First-principles data

Within hybrid DFT (HSE06), Na₂LaZn₂P₃ (I4/mmm) is found to have a theoretical smallest direct gap of 0.48 eV.

CaNiO₃ (Pnma) was studied in hybrid DFT (HSE06), where its theoretical smallest direct gap equals 0.77 eV.

Within hybrid DFT (HSE06), caesium cadmium bromide (I4/mcm) is found to have a theoretical smallest direct gap of 1.92 eV. In experiments on CsCdBr3 (P63/mmc), the optical gap is 4.1 eV (experimental value quoted from earlier work).

Within DFT (r2SCAN), NbNS (Pmmn) is found to have a theoretical smallest direct gap of 0.63 eV.

Within DFT (r2SCAN), europium difluoride (Fm3̄m) is found to have a theoretical smallest direct gap of 0.14 eV.

Within PBE0, TlFeF6 (R-3) is found to have a theoretical smallest direct gap of 5.19 eV and a volumetric mass density of 5.05 g/cm³.

clausthalite (lead(II) selenide) was studied in DFT (PBE), where its theoretical smallest direct gap equals 0.43 eV. In experiments on it, the smallest direct gap is 0.29 eV (rocksalt, 300 K, direct).

CsAlH₂ (Cmcm) was studied in hybrid DFT (HSE06), where its theoretical smallest direct gap equals 1.40 eV, its volumetric mass density equals 2.80 g/cm³ and its decomposition energy (negative if stable) equals -5 meV atom⁻¹.

Sr₃MgPbSn (Pmc2₁) was studied in hybrid DFT (HSE06), where its theoretical smallest direct gap equals 0.30 eV and its decomposition energy (negative if stable) equals 32 meV atom⁻¹.

Within DFT (PBE), Ca₂CrN₃ (P1̄) is found to have a theoretical smallest direct gap of 0.89 eV.

Sr₂NbMoO₆ (I4/m) was studied in HSE06+D3, where its theoretical smallest direct gap equals 1.69 eV and its volumetric mass density equals 6.07 g/cm³.

Within r2SCAN+rVV10, CaY₂Te₄ (R3̄m) is found to have a theoretical smallest direct gap of 2.07 eV.

Within HSEsol, MgZn₂P₂ (I4₁/acd) is found to have a theoretical smallest direct gap of 1.79 eV, a volumetric mass density of 3.78 g/cm³ and a decomposition energy (negative if stable) of 45 meV atom⁻¹.

Na2CdTiS4 (P2/c) was studied in hybrid DFT (HSE06), where its theoretical smallest direct gap equals 2.02 eV.

CaBi₂S₄ (R3̄m) was studied in hybrid DFT (HSE06), where its theoretical smallest direct gap equals 1.86 eV.

NaGdMnF6 (P3) was studied in DFT (PBE), where its theoretical smallest direct gap equals 1.94 eV.

Within r2SCAN+U, SrFe₂O₄ (P2₁/m) is found to have a theoretical smallest direct gap of 1.65 eV.

Within hybrid DFT (HSE06), RbHgF₃ (P4/mmm) is found to have a theoretical smallest direct gap of 5.17 eV.

Mn₅Fe₂S₈ (P4̄2m) was studied in r2SCAN+rVV10, where its theoretical smallest direct gap equals 0.56 eV.

TlAuBr₃ (C2/m) was studied in hybrid DFT (HSE06), where its theoretical smallest direct gap equals 1.01 eV.

Within hybrid DFT (HSE06), Cs₂Pd₃Se₄ (Fmmm) is found to have a theoretical smallest direct gap of 2.08 eV.

Hf2SbS5Br (P21/m) was studied in DFT (PBE), where its theoretical smallest direct gap equals 0.53 eV.

CeMg₂C₂ (P3̄m1) was studied in hybrid DFT (HSE06), where its theoretical smallest direct gap equals 1.90 eV.

CaHf₂O₅ (Imm2) was studied in r2SCANh, where its theoretical smallest direct gap equals 5.02 eV, its volumetric mass density equals 7.93 g/cm³ and its decomposition energy (negative if stable) equals 92 meV atom⁻¹.